Computed values

formula, space group, system, method, remark, result, observed
wurtzite GaP, P63mc, "(11-20) surface, 3.9 Å film", WC, doubtful: it includes the strain energy of another functional's geometry, E_surf 0.7 J m-2, "GaP (F-43m): surface energy = 2 J/m² (single crystal, (111) face, indentation bend fracture)"
GeC, "P3m1, No. 156", -, HSE06 hybrid DFT, -, calculated largest eigenvalue gap in the neighborhood of the Fermi level 2.676 eV; calculated E_gap (HOMO-LUMO) 2.676 eV, -
Mg6Te5Se, P31m, -, PET-OMat-S (machine-learned potential), -, Hill shear modulus 12.89 GPa; isotropic Young's modulus in the Voigt–Reuss–Hill (VRH) scheme 34.63 GPa; C11 55.53 GPa; C12 30.68 GPa; C13 24.60 GPa; C33 59.50 GPa, -
InGaAlN3, "P3m1, No. 156", "neutral aluminum-on-gallium antisite (site 2 of 2), 36-atom host supercell", DFT (PBEsol), -, calculated largest eigenvalue gap in the neighborhood of the Fermi level 0.553 eV; calculated E_gap (HOMO-LUMO) 0.553 eV, -
MnCoPd2(110), "Pmmm, No. 47", d_slab = 6.7 Å, DFT (PBE), -, net magnetic moment μ 1.6 μ_B/atom, -
Ge3Si, "P2/m, No. 10", -, GFN1-xTB (tight binding), -, calculated E_gap (HOMO-LUMO) 0.000 eV, -
ZrSc5VTe2, Amm2, -, DFT (PBE), doubtful: it includes the strain energy of another functional's geometry, mixing energy relative to Zr6VTe2 and Sc6VTe2 in the P-62m structure -20.98 meV/atom, -
CdSe, -, "slab model of the (10-10) surface, t ≈ 8 Å, outermost Se atoms replaced with Te", SCAN, -, electron affinity (EA) 4.1 eV, -
Sc3InAl2N6, "Cm, No. 8", -, r2SCAN meta-GGA, -, cell volume per atom 11 Å³ per atom, -
NbSe2, "P63/mmc, No. 194", "two-dimensional structure, 4L", SCAN, -, work function Φ 5.7 eV, NbSe2 (P63/mmc): work function = 5.9 eV
ScBiO2Se, "Cmcm, No. 63", -, SevenNet-0 (machine-learned potential), -, cell volume per atom 17 Å³ per atom, -
4H-GaSe, -, "two-dimensional structure, 2L", PBE+D3(BJ), -, nearest-neighbor distance averaged over all atoms 2.462 Å; vertical distance between the top and bottom atoms 12.76 Å; average interlayer spacing 7.947 Å, -
Cu2Al3, "P-3m1, No. 164", "mercury-on-aluminum substitution (11-fold site), +1.6% biaxial strain in the (0001) plane, 1/27 doping", optB86b-vdW, -, electronic density of states near the Fermi level (within about 0.4 eV) 0.291 states/eV per atom, -
InTe(110), "C2/m, No. 12", d_slab = 8.3 Å, HSEsol, -, calculated band gap E_g 0.9 eV, "bulk InTe (I4/mcm): band gap = 0.22 eV (polycrystal, optical absorption)"
TiNbRuAl2(110), "I4mm, No. 107", d_slab = 4.3 Å, r2SCAN meta-GGA, -, work function Φ 4.2 eV, -
HfTiSi4(110), "F222, No. 22", d_slab = 8.5 Å, DFT (PBEsol), -, nearest-neighbor distance averaged over all atoms 2.531 Å; z_max − z_min of the slab's atomic positions 7.560 Å; shortest interatomic distance 2.464 Å, -
Sn2S3Se, "Pmn21, No. 31", "two-dimensional structure, 1L", PBE+D3(BJ), doubtful, electron affinity (EA) 5.1 eV, -
TaTe4, "P4/mcc, No. 124", -, DFT (PBEsol), -, cell volume per atom 29 Å³ per atom, TaTe4 (P4cc): volume = 28.89 Å³/atom (diffraction)
Sb2AsS2, "C2/m, No. 12", "neutral arsenic-site vacancy, 30-atom host supercell", optB88-vdW, -, electronic density of states near the Fermi level (within about 0.4 eV) 0.130 states/eV per atom, -
YScAlN3(11-20), "P3m1, No. 156", d_slab = 6.4 Å, DFT (PBE), -, electron affinity (EA) 1.7 eV, -
WMo3Se2Te6, "Imm2, No. 44", "phosphorus-on-selenium substitution, 1/4 substitution", rVV10, -, lattice constant a 3.546 Å; length of lattice vector b 27.88 Å; c 6.119 Å; average bond length at the dopant site (3 nearest neighbors) 2.434 Å; ΔV_atom/V_atom -0.705 %, -
C49 HfSi2, -, -, MACE-MPA-0 (machine-learned potential), -, cell volume per atom 16 Å³ per atom, volume = 16.23 Å³/atom (diffraction)
B19 MoIr(001), -, d_slab = 9.6 Å, r2SCAN meta-GGA, -, electronic density of states near the Fermi level (within about 0.2 eV) 0.913 states/eV per atom, -
Fe(111), "Fm-3m, No. 225", d_slab = 7.9 Å, DFT (PBEsol), -, nearest-neighbor distance averaged over all atoms 2.400 Å; z_max − z_min of the slab's atomic positions 5.884 Å; shortest interatomic distance 2.394 Å, -
defect stannite ZnGa2S4(101), -, d_slab = 18.6 Å, HSE06@PBE, -, electron affinity (EA) 4.1 eV, -
tetragonal rutile VO2(100), -, d_slab = 4.5 Å, PW91, doubtful: it includes the strain energy of another functional's geometry, E_surf 0.7 J m-2, -
L10 CoNi(110), -, d_slab = 6.9 Å, DFT-LDA, -, electronic density of states near the Fermi level (within about 0.2 eV) 1.320 states/eV per atom; electron spin polarization in an energy window around E_F -72.33 %; largest on-site spin moment 1.775 μ_B, -
RhSn(001), "P213, No. 198", d_slab = 7.7 Å, optB88-vdW, doubtful: it includes the strain energy of another functional's geometry, E_surf 0.9 J m-2, -
ZnSnO3(001), "C2/m, No. 12", d_slab = 7.7 Å, DFT (PBE), -, electron affinity (EA) 6.0 eV, -
Co2Pd, Immm, "(001) surface, 7.9 Å film", PET-OMat-S (machine-learned potential), -, E_surf 2.5 J m-2, -
FePd, "P63/mmc, No. 194", -, MEAM (force field), -, cell volume per atom 14 Å³ per atom, -
InGa3Se4, "P3m1, No. 156", "tellurium-on-selenium substitution (site 3 of 4), 1/16 substitution", PBE+D3(BJ), -, calculated largest eigenvalue gap in the neighborhood of the Fermi level 0.510 eV; calculated E_gap (HOMO-LUMO) 0.510 eV, -